{"formula": "HfTi2N2(0 1 0) surface", "sg": "#71", "case": "8.2 Å film", "xc": "r2SCAN+SOC", "WF [eV]": 3.07}
{"formula": "hafnium disulphide (HfS2)", "case": "2D form", "xc": "vdW-DF2", "conduction band minimum below the vacuum level [eV]": 5.33}
{"formula": "LaAg2Si2(1 0 0) surface", "sg": "#139", "case": "8.5 Å film", "xc": "GGA-PBEsol", "DOS near EF (about ±0.2 eV) [states/eV per atom]": 0.507}
{"formula": "In2AlN2As", "sg": "#44", "xc": "r²SCAN", "atomic volume [Å³ per atom]": 17.2}
{"formula": "V8Cr(1 0 0) surface", "sg": "#139", "case": "4.4 Å film", "xc": "GGA-PBEsol", "WF [eV]": 3.84}
{"formula": "ScPt2Si2(1 0 0) surface", "sg": "#129", "case": "11.6 Å film", "xc": "HSE", "DOS near EF (about ±0.2 eV) [states/eV per atom]": 0.367}
{"formula": "V5B2C", "sg": "#140", "case": "neutral antisite C on the B sublattice, 32-atom cell, from the pure elements", "xc": "HSE", "remark": "doubtful: it includes the strain energy of another functional's geometry", "formation energy [eV]": 0.16}
{"formula": "NbRhNi", "sg": "#38", "xc": "MS0", "remark": "doubtful: it includes the strain energy of another functional's geometry", "ΔHf [eV/atom]": -0.37}
{"formula": "cesium tetrafluoroantimonate(III) (CsSbF4)", "sg": "#5", "case": "Cl at the F position (1-fold site), 1 in 16", "xc": "SevenNet-0 (machine-learned potential)", "ΔE_sub [eV]": 1.86}
{"formula": "Y4AuCu2Zn(10-10) surface", "sg": "#166", "case": "5.7 Å film", "xc": "BLYP", "DOS near EF (about ±0.2 eV) [states/eV per atom]": 0.854}
{"formula": "La4SbSe2S(1 1 0) surface", "sg": "#74", "case": "15.2 Å film", "xc": "HSE", "remark": "doubtful", "DOS near EF (about ±0.2 eV) [states/eV per atom]": 0.388}
{"formula": "MgTl2Cl4", "sg": "#12", "case": "O at the Cl position (2-fold site), 12.5% O", "xc": "GGA-PBEsol", "calculated HOMO-LUMO gap [eV]": 0.452}
{"formula": "Ba2Ag2CoO2Se2(1 0 0) surface", "sg": "#139", "case": "8.1 Å film", "xc": "HSE", "remark": "doubtful: the cells may be in different spin or electronic states, so their differences needn't come from the stated change", "calculated band gap Eg [eV]": 1.02, "lab value": "bulk Ba2Ag2CoO2Se2 (I4/mmm): band gap 1.49 eV (optical)"}
{"formula": "AgCu9(1 0 0) surface", "sg": "#12", "case": "16.2 Å film", "xc": "vdW-DF3-opt2", "remark": "doubtful: it includes the strain energy of another functional's geometry", "surface formation energy [J/m2]": 1.85}
{"formula": "trivanadium silicide (V3Si)", "sg": "#225", "xc": "MACE-MPA-0 (machine-learned potential)", "atomic volume [Å³ per atom]": 12.9, "lab value": "V3Si (Pm-3n): volume 13.24 Å³/atom (diffraction)"}
{"formula": "InGaPSb", "sg": "Pmm2", "case": "(100) surface, 14.7 Å film", "xc": "PET-OMAD-S (machine-learned potential)", "surface formation energy [J/m2]": 0.41}
{"formula": "LuAP (LuAlO3)", "sg": "#62", "case": "(0 0 1) face, 7.6 Å film", "xc": "HSEsol", "calculated band gap Eg [eV]": 4.84}
{"formula": "vysotskite (PdS)", "sg": "P42/m", "case": "Cl substituting for S, 1 in 16", "xc": "MACE-MPA-0 (machine-learned potential)", "ΔE_sub [eV]": 0.26}
{"formula": "Zr3FeCu(1 0 0) surface", "sg": "#12", "case": "7.8 Å film", "xc": "r²SCAN", "surface formation energy [J/m2]": 1.79}
{"formula": "ordered In0.375Al0.625P", "sg": "#160", "case": "Ti at the Al position (site 4 of 5), 1 in 20", "xc": "GAM", "total magnetization of the cell [Bohr magnetons]": 1, "largest atomic spin magnetic moment [Bohr magnetons]": 0.867}
{"formula": "Pd4Cu5", "sg": "I4/mmm", "xc": "MACE-MPA-0 (machine-learned potential)", "ΔHf [eV/atom]": -0.09}
{"formula": "TiFe2Co5(1 0 0) surface", "sg": "#139", "case": "9.6 Å film", "xc": "r²SCAN", "remark": "doubtful", "DOS near EF (about ±0.2 eV) [states/eV per atom]": 0.643, "electron spin polarization in an energy window around EF [%]": -23.07, "largest atomic spin magnetic moment [Bohr magnetons]": 3.183}
{"formula": "Heusler HfCo2Sn", "case": "Ni at the Co position, 1 in 16", "xc": "HSE", "remark": "doubtful: it includes the strain energy of another functional's geometry", "ΔE_sub [eV]": -0.47}
{"formula": "Ca6Al2O", "sg": "C2/m", "xc": "r²SCAN", "DOS near EF (about ±0.4 eV) [states/eV per atom]": 0.677}